- F8 Sb1 Ta1 (P2/m, monoclinic): LDA (remark: doubtful: it includes the strain energy of another functional's geometry) formation energy -2.93 eV atom⁻¹
- Bi1 Ni1 O3 (R3c, rhombohedral), -0.8% biaxial strain in the (0001) plane: MACE-MPA-0 (machine-learned potential) (remark: doubtful: it relaxed to a cell whose proportions differ from the given one's by over 8%) total energy per atom referenced to zero strain 1.344 meV atom⁻¹, direction-averaged in-plane stress σ_ip (positive for tension) -2.060 GPa
- In2AlGaSe6 (Cm): PBE electron band mass 0.15 m_0
- Cl3 P1 Sr3 (Pm-3m, cubic): PBE (remark: doubtful: it includes the strain energy of another functional's geometry) formation energy -2.07 eV atom⁻¹
- ordered In0.5Ga0.5Sb (P3m1, trigonal), +2% biaxial strain in the (0001) plane: rSCAN average volume per atom 33.2 Å³/atom
- O5 Ta2 (Pmm2, orthorhombic), +2.25% shear strain between [001] and [100]: r2SCAN hole effective mass (harmonic mean over directions) 1.812 m_0, total energy per atom referenced to zero strain 1.504 meV atom⁻¹, shearing stress 1.718 GPa
- Ge6 Si5 Sn1 (Pm, monoclinic): GFN1-xTB (tight binding) hole effective mass (harmonic mean over directions) 0.162 m_0, Hill-averaged shear modulus G_H 35.33 GPa, isotropic Young's modulus in the Voigt–Reuss–Hill (VRH) scheme 91.45 GPa, Poisson's ratio (Voigt–Reuss–Hill average) 0.294, calculated Vickers hardness (empirical relation) 5.334 GPa
- Pb2CGe (R3m): WC density of states N(E) averaged over approximately E_F ± 0.2 eV 0.261 states/eV per atom, mean Fermi speed 5.628 10⁵ m/s, Hill-averaged shear modulus G_H 20.00 GPa, isotropic Young's modulus in the Voigt–Reuss–Hill (VRH) scheme 53.32 GPa, C11 79.72 GPa, C12 40.51 GPa
- As1 In3 Sb2 (I4/mmm, tetragonal), -4.5% biaxial strain in the (001) plane: SevenNet-0 (machine-learned potential) total energy per atom referenced to zero strain 29.30 meV atom⁻¹, direction-averaged in-plane stress σ_ip (positive for tension) -2.400 GPa
- Ge1 Pb1 Si4 (P3m1, trigonal): rSCAN (remark: doubtful) density of states N(E) averaged over approximately E_F ± 0.2 eV 0.065 states/eV per atom
- HfTaSnS6 (P3m1), at 1 GPa: PBE+D3(BJ) a 3.517 Å, lattice parameter c 17.03 Å, calculated density 6.104 g cm⁻³, avg. NN distance r_NN 2.519 Å, shortest Hf–neighbor distance in the first coordination shell 2.517 Å, longest Hf bond length in the first coordination shell 2.519 Å
- Mo2 Si6 Ti1 (C222, orthorhombic), +3% shear strain between [010] and [001]: PBEsol avg. NN distance r_NN 2.510 Å, shortest Mo–neighbor distance in the first coordination shell 2.531 Å, longest Mo bond length in the first coordination shell 2.724 Å
- S2 Zr1 (P-3m1, trigonal), -2.25% biaxial strain in the (0001) plane: PET-OMat-S+D3(BJ) (machine-learned potential) total energy per atom referenced to zero strain 10.65 meV atom⁻¹, direction-averaged in-plane stress σ_ip (positive for tension) -3.728 GPa
- delta′-NbN (P63/mmc, hexagonal): PBEsol average volume per atom 10.4 Å³/atom [observed: volume = 10.55 Å³/atom (diffraction)]
- HfTiO4 (P-4m2): r2SCAN calculated band gap 2.93 eV [observed: HfTiO4 (orthorhombic, Pbcn): optical gap = 3.42 eV (film, as deposited, indirect allowed transition, XPS Hf:Ti 0.48:0.52, optical absorption)]
- zincblende GaN (F-43m, cubic): PBE hole effective mass (harmonic mean over directions) 0.332 m_0 [observed: GaN (wurtzite, P63mc): hole mass = 0.8 m_e (approximate)]